Calculated properties

compound  space group  case  functional  remark  volume [Å^3/atom]  observed
Br6CdIrRb  P312, #149  -  DFT-r2SCAN  -  34.9  -
PbZrO3  P21/m  at 16 GPa  DFT-PBEsol  -  12.3  PbZrO3 (Pbam) at ambient pressure: volume 14.25 Å³/atom (300 K, diffraction)
Al6AsP5  C222, #21  under uniaxial strain of +0.8% in the [010] direction  DFT-PBEsol  -  21.0  -
AlPd2Y  P6_3/mmc, #194  under 6 GPa  OFR2  -  17.5  -
Ag2BaSi2  I4/mmm, #139  +1% (110) biaxial strain  DFT-r2SCAN  -  22.1  -
BiF6Fr2Rb  Fm-3m, #225  -  N12  -  24.0  -
Ca2AuZn3  R-3m  -  DFT-r2SCAN  -  19.7  -
ordered Ti0.5Zr0.5B2  P6/mmm, #191  -  mBEEF  -  9.3  -
IGZO  R3m, #160  -3% (0001) biaxial strain  DFT-PBEsol  -  11.3  -
GeSiTa  P4/mmm, #123  -  LAK  -  15.6  -
Al2BaGa2PbSe8  P422, #89  -  optB88-vdW  -  28.8  -
BaCu2O2  I41/amd  at 3 GPa  DFT-PBEsol  -  15.4  BaCu2O2 (I41/amd) at ambient pressure: volume 16.48 Å³/atom (diffraction)
ZrV4Hf  F-43m  -  rev-vdW-DF2  -  16.0  -
ordered W0.75Mo0.25Ta2  Immm, #71  under 16 GPa  DFT-HSE06  -  16.2  -
IrPt10Rh  C2/m, #12  +1.5% (001) biaxial strain  DFT-HSE06  -  15.0  -
ordered PtSn0.25Si0.75S  P1, #1  -  PET-MAD-S 1.6 (machine-learned potential)  -  17.2  -
GeBiTe3  R-3  -  HSE06+D3(BJ)  -  31.2  -
AuCl4Cs5  I4/mmm, #139  -  DFT-PBEsol  -  41.7  -
magnesium selenide  P4_2/mnm, #136  under 1.5 GPa  DFT-r2SCAN  -  26.4  -
Mo2Ta3Ti  P4/mmm, #123  -  EAM (force field)  -  17.1  -
thionyl chloride  P2_1/m, #11  under 4 GPa  MACE-MPA-0+D3(BJ) (machine-learned potential)  -  19.7  -
WPt5  P-62m  at 3 GPa  EAM (force field)  -  15.5  -
CsF5Sr2  I4/mmm, #139  -  rev-vdW-DF2  -  19.9  -
O8PSr3V  R3m, #160  under 10 GPa  DFT-r2SCAN  -  12.3  -
MoCo2Au2  P-3m1  -  DFT-HSE06  -  15.3  -
CrFe2Pd2  I4/mmm, #139  under 4.5 GPa  optB88-vdW  doubtful  12.7  -
Ru2Co3  C2/m  -  HSEsol  doubtful  12.2  -
Sc4ZrZn  P4/mmm  -  BEEF-vdW  -  22.5  -
SnZr2  P6_3/mmc, #194  -  DFT-r2SCAN  -  22.1  -
Na2AgPO4  I-42m  -  DFT-r2SCAN  -  13.5  -
gallium antimonide-I  -  +1.6% (111) biaxial strain  optB86b-vdW  -  30.0  -
PbS2Sn  R-3m, #166  -  N12  -  25.1  -